First-principles data

| compound | space group | case | method | V/N [Å³ per atom] | lab value |
|---|---|---|---|---|---|
| tetragonal Ti2VAu | P4_2/mmc, #131 | - | r²SCAN+rVV10 | 15.7 | - |
| NiAs-type PtBi | P63/mmc | - | r²SCAN | 23.0 | volume 22.13 Å³/atom (diffraction) |
| Nb2TeI3 | C2/m | - | r²SCAN+rVV10 | 30.3 | - |
| InBr | Cmcm | - | r²SCAN | 32.5 | volume 32.67 Å³/atom (diffraction) |
| orthorhombic Cs4AgSnBi2 | Pma2, #28 | - | r²SCAN+rVV10 | 44.2 | - |
| tetragonal BaGa3Al2 | I4/mmm, #139 | - | r²SCAN | 22.8 | - |
| monoclinic antimony oxybromide | C2/c, #15 | - | r²SCAN+D4 | 24.5 | - |
| orthorhombic yttrium fluoroselenide | Pnma, #62 | - | r²SCAN+D4 | 21.4 | volume 21.28 Å³/atom (diffraction) |
| ReZn | P-6m2 | - | PBEsol | 14.3 | - |
| tetragonal BaSbH | P4/nmm, #129 | - | r²SCAN+rVV10 | 29.0 | - |
| orthorhombic CuAl2P5 | Pmn2_1, #31 | - | r²SCAN | 18.8 | - |
| K2Ag3BH4 | R3 | - | r²SCAN+rVV10 | 18.9 | - |
| lucabindiite (KAs4O6Cl) | - | - | rev-vdW-DF2 | 17.8 | volume 17.68 Å³/atom (diffraction) |
| orthorhombic LiBaLuSe3 | Cmcm, #63 | - | r²SCAN+rVV10 | 25.3 | - |
| rhombohedral magnesium nitride | R-3c, #167 | - | r²SCAN | 12.0 | - |
| tetragonal KPt2Be2 | I4/mmm, #139 | - | r²SCAN | 18.2 | - |
| SnI2Cl6 | Imm2 | - | rev-vdW-DF2 | 38.3 | - |
| orthorhombic indium antimonate | Cmmm, #65 | - | HSE06 | 12.2 | - |
| monoclinic (HF)(NF3) | P2_1, #4 | - | r²SCAN+D4 | 12.5 | - |
| hexagonal Na4BiH | P-6, #174 | - | r²SCAN | 29.3 | - |
| rhombohedral HgPtO | R3m, #160 | - | optB86b-vdW | 14.8 | - |
| cubic LiMgZnAl | F-43m, #216 | spin-restricted | r²SCAN | 16.0 | - |
| trigonal Ti6H | P-31m, #162 | - | r²SCAN | 15.1 | - |
| cubic KMoO3 | Pm-3m, #221 | - | PBEsol | 11.9 | - |